Compound	Space group	System	expt.	Theory	Remark	Result
Eu2OsFe3	P63/mmc	-	-	PBE+U	-	largest spin moment on one atom 6.760 μB
In2MnSnTe4	I-42m	+1.6% biaxial strain in the (001) plane, other dimensions held	-	PBEsol	-	largest spin moment on one atom 4.057 μB; energy relative to the unstrained cell 2.495 meV/atom; mean in-plane stress, positive in tension 0.890 GPa
NaScMn2O4	P4/nmm	-	-	PBE+U	-	largest spin moment on one atom 4.500 μB
Rb2VI6O18	P-1	-	-	PBE+U	-	largest spin moment on one atom 1.010 μB
Ba2MnMoO6	I4/mmm	-	Ba2MnMoO6 (Fm-3m): ordered moment 3.87 μB (for Mn, 1.5 K, neutron powder diffraction)	r2SCAN	not the ground state	largest spin moment on one atom 4.146 μB
NaCoZr2Cl11	C2/m	-	-	PBE+U	-	largest spin moment on one atom 2.616 μB
MgCu2-type dysprosium dialuminide	-	-	ordered moment 9.1 μB (for Dy, neutron diffraction)	PBEsol	-	largest spin moment on one atom 4.781 μB
gadolinium copper oxide	I4/mmm	-	-	PW91	-	largest spin moment on one atom 6.886 μB
cubic Mo4GaSe8	-	-	-	PBEsol	-	largest spin moment on one atom 0.138 μB
ZnMnTe2	Cm	on the lattice of CdMnTe2	-	PBEsol	-	largest spin moment on one atom 4.074 μB
Ba2Fe2OS2F2	I4/mmm	-2.4% uniaxial strain along [001]	-	PBEsol	-	largest spin moment on one atom 3.292 μB; energy relative to the unstrained cell 2.762 meV/atom; uniaxial stress, positive in tension -1.996 GPa
LaMnSbO6	P-31c	-	-	r2SCAN	-	largest spin moment on one atom 2.880 μB
InCrO3	Pnma	-	ordered moment 2.5 μB (for Cr, 1.5 K, neutron powder diffraction)	r2SCAN	-	largest spin moment on one atom 2.840 μB
La2FeAlO6	Fm-3m	at 5 GPa	-	r2SCAN	-	largest spin moment on one atom 3.889 μB
beta-Cu2P2O7	C2/m	+1% biaxial strain in the (100) plane	-	revTPSS	not the ground state	largest spin moment on one atom 0.688 μB
TlMnBO3	P63/mmc	-	-	PBE+U	-	largest spin moment on one atom 4.640 μB
MnFeAs	P-62m	+1.5% biaxial strain in the (10-10) plane	unstrained MnFeAs (Cu2Sb type, P4/nmm): ordered moment 3.6 μB (for Mn, M(II) site, mainly Mn)	PBEsol	-	largest spin moment on one atom 3.172 μB
Ag2TlCrF6	P4/mnc	-	-	PBE+U	-	largest spin moment on one atom 2.920 μB
CsRb2V3O6	P1	-	-	PBE+U	-	largest spin moment on one atom 1.840 μB
KMoIn2F6	Fm-3m	-	-	PBE	-	largest spin moment on one atom 2.524 μB
Rb2CaMnF6	P4/mmm	-	-	r2SCAN	-	largest spin moment on one atom 4.610 μB
CdVO3	Pnma	-	-	PBE+U	-	largest spin moment on one atom 1.040 μB
Ti3VO8	Cmmm	+2.4% biaxial strain in the (001) plane	-	PBE	-	largest spin moment on one atom 0.827 μB
GdCrTeO6	P-31c	-	-	PBE+U	-	largest spin moment on one atom 6.840 μB